First-principles data

PET-OMat-S+D3(BJ) (machine-learned potential) gives chalcopyrite BeSiN2 [I-42d, no. 122] a volume of 8.3 Å³ per atom. In experiments on BeSiN2 (Pna21), the volume is 8.36 Å³/atom (diffraction).
rev-vdW-DF2 gives AlBN2 [Pm, no. 6] ((100) in-plane biaxial strain of +2.4%) a volume of 9.9 Å³ per atom.
DFT (LDA) gives Al2STeSe [Cc, no. 9] a volume of 25.0 Å³ per atom.
EAM (force field) gives TiAg3 intermetallic [P63/mmc, no. 194] ((0001) in-plane biaxial strain of +1%) a volume of 17.6 Å³ per atom.
N12-SX predicts that NbS [P-6m2] has a volume of 15.1 Å³ per atom. In experiments on it, the volume is 15.55 Å³/atom (diffraction).
DFT-PBEsol predicts that Pt2SeS [Fmmm] (-1.5% uniaxial strain along [100]) has a volume of 19.6 Å³ per atom.
rev-vdW-DF2 predicts that V2Sn intermetallic [I4/mmm, no. 139] has a volume of 15.7 Å³ per atom.
DFT-r2SCAN predicts that Ca4GeP [P4/mmm] has a volume of 28.4 Å³ per atom.